Calculated properties

## AlAsIn$_4$P$_4$ (space group #44)
DFT-PBEsol results
remark: doubtful
mean electronic relative permittivity: 11.07
long-wavelength refractive index (mean over directions): 3.327

## Br$_4$CsHfI$_2$Rb (space group #8)
DFT (LDA) results
mean electronic relative permittivity: 3.661
long-wavelength refractive index (mean over directions): 1.913

## AgAlCa$_2$S$_4$ (space group #121)
DFT-r2SCAN results
mean electronic relative permittivity: 4.250
long-wavelength refractive index (mean over directions): 2.062
birefringence (extraordinary less ordinary index): -0.074

## Be2Cd2Se3Te (space group Pm)
DFT-r2SCAN results
remark: doubtful
mean electronic relative permittivity: 6.507
long-wavelength refractive index (mean over directions): 2.551

## Ca$_2$F$_2$Te (space group #69)
DFT-r2SCAN results
mean electronic relative permittivity: 4.564
long-wavelength refractive index (mean over directions): 2.136

## Mg$_3$Se$_4$Zn (space group #215)
DFT-PBEsol results
mean electronic relative permittivity: 5.295
mean lattice thermal conductivity at 300 K: 12.20 W/(m K)
mean lattice thermal conductivity at 300 K with a single isotope of each element: 12.80 W/(m K)
long-wavelength refractive index (mean over directions): 2.301
birefringence (extraordinary less ordinary index): 0.000

## NaYBi2O6 (space group R3)
DFT-r2SCAN results
remark: doubtful
mean electronic relative permittivity: 5.974
long-wavelength refractive index (mean over directions): 2.444

## ClILiNa (space group #9)
DFT-PBEsol results
mean electronic relative permittivity: 2.775
long-wavelength refractive index (mean over directions): 1.666

## Ba$_2$ClN (space group #166)
DFT (LDA) results
remark: doubtful
mean electronic relative permittivity: 5.422
long-wavelength refractive index (mean over directions): 2.329

## BFTe (space group #156)
SOGGA results
mean electronic relative permittivity: 6.292
long-wavelength refractive index (mean over directions): 2.508
birefringence (extraordinary less ordinary index): -1.126

## Br$_3$Cl$_3$Cs$_2$Li$_4$ (space group #23)
DFT-PBEsol results
mean electronic relative permittivity: 2.880
long-wavelength refractive index (mean over directions): 1.697

## HLuTe (space group #187)
DFT-PBEsol results
mean electronic relative permittivity: 11.88
long-wavelength refractive index (mean over directions): 3.446

## BiO$_6$Pb$_2$Y (space group #12), lattice parameters set to YPb$_2$SbO$_6$ values
DFT-r2SCAN results
mean electronic relative permittivity: 5.642
long-wavelength refractive index (mean over directions): 2.375

## C$_3$Cd$_2$MgN$_6$ (space group #12)
DFT-PBEsol results
mean electronic relative permittivity: 4.231
mean lattice thermal conductivity at 300 K: 5.619 W/(m K)
mean lattice thermal conductivity at 300 K with a single isotope of each element: 5.654 W/(m K)
long-wavelength refractive index (mean over directions): 2.057

## HgMgSe$_4$Zn$_2$ (space group #115)
DFT-PBEsol results
remark: doubtful
mean electronic relative permittivity: 7.913
long-wavelength refractive index (mean over directions): 2.813

## BaMgOS (space group #186)
AK13 results
mean electronic relative permittivity: 3.357
long-wavelength refractive index (mean over directions): 1.832
birefringence (extraordinary less ordinary index): -0.075

## Mg$_2$PbS$_4$Sn (space group #10)
DFT-PBEsol results
remark: doubtful
mean electronic relative permittivity: 9.668
long-wavelength refractive index (mean over directions): 3.109

## GaInN$_4$ScY (space group #6)
DFT-r2SCAN results
mean electronic relative permittivity: 6.427
long-wavelength refractive index (mean over directions): 2.535

## BaCd$_2$O$_4$Tl$_2$ (space group #12)
DFT-PBEsol results
remark: doubtful
mean electronic relative permittivity: 6.553
long-wavelength refractive index (mean over directions): 2.560

## Al$_6$As$_3$P$_2$Sb (space group #115)
DFT-PBEsol results
remark: doubtful
mean electronic relative permittivity: 9.586
long-wavelength refractive index (mean over directions): 3.096

## cesium silver indium chloride double perovskite (space group #225)
HLE16 results
mean electronic relative permittivity: 2.709
long-wavelength refractive index (mean over directions): 1.646
birefringence (extraordinary less ordinary index): 0.000

## Ag$_2$BGaS$_2$Se$_2$ (space group #5)
DFT-r2SCAN results
mean electronic relative permittivity: 7.320
long-wavelength refractive index (mean over directions): 2.705

## CaCdBr2 (space group R-3m)
DFT-r2SCAN results
mean electronic relative permittivity: 3.816
long-wavelength refractive index (mean over directions): 1.953
birefringence (extraordinary less ordinary index): -0.355

## NaCl (sodium chloride) (space group #136)
DFT-PBEsol results
mean electronic relative permittivity: 2.065
long-wavelength refractive index (mean over directions): 1.437
birefringence (extraordinary less ordinary index): -0.001
experimental value: NaCl (Fm-3m): electronic permittivity = 2.34; NaCl (phase not stated): refractive index = 1.544 (at 530 nm, 298 K, wavelength approximate)

## ClILi$_2$ (space group #122)
DFT-PBEsol results
mean electronic relative permittivity: 3.026
long-wavelength refractive index (mean over directions): 1.740
birefringence (extraordinary less ordinary index): 0.009

## MgSe$_7$Y$_4$ (space group #8), +3% uniaxial deformation along [010], cell otherwise fixed
DFT-PBEsol results
remark: doubtful
mean electronic relative permittivity: 8.472
long-wavelength refractive index (mean over directions): 2.911

## PdF$_4$ (palladium tetrafluoride) (space group #43), biaxial ε$_∥$ = +0.8%, (001) plane
DFT-PBEsol results
remark: doubtful
mean electronic relative permittivity: 5.155
long-wavelength refractive index (mean over directions): 2.270

## CsAuO2 (space group Cmcm)
DFT-r2SCAN results
mean electronic relative permittivity: 3.358
long-wavelength refractive index (mean over directions): 1.833

## LiScSe$_4$Zn$_2$ (space group #121), under 0.5 GPa
SG4 results
mean electronic relative permittivity: 6.403
long-wavelength refractive index (mean over directions): 2.530
birefringence (extraordinary less ordinary index): 0.071

## Ba2PbSrO4 (space group Cmmm)
DFT-PBEsol results
mean electronic relative permittivity: 5.191
long-wavelength refractive index (mean over directions): 2.278

## SnC (tin carbide) (space group #136), uniaxially strained by +0.5% along [001]
r²SCAN+D3(BJ)-ATM results
remark: doubtful
mean electronic relative permittivity: 8.832
long-wavelength refractive index (mean over directions): 2.972

## As$_2$Cs$_3$Cu$_2$Rb (space group #6)
DFT-r2SCAN results
remark: doubtful
mean electronic relative permittivity: 6.116
long-wavelength refractive index (mean over directions): 2.473